DFT results

BiNbC2 (P63mc) / r²SCAN+D3(BJ) / formation energy: 0.68 eV per atom
AlGa₄In₃Se₈ (P3m1, No. 156), ε = +2% along [1-100], all other strain components zero / HSE06@PBE / theoretical smallest direct gap: 1.099 eV
cubic O₂Zr, P = 6 GPa / MACE-MPA-0+D3(BJ) (machine-learned potential) / volume: 11.0 Å³ per atom; vs experimental value: O2Zr (Fm-3m) at ambient pressure: volume 11.34 Å³/atom (diffraction)
PbTiO2Se (P4/mmm) / MACE-MPA-0+D3(BJ) (machine-learned potential) (remark: without LO-TO splitting) / highest zone-center phonon: 346 cm⁻¹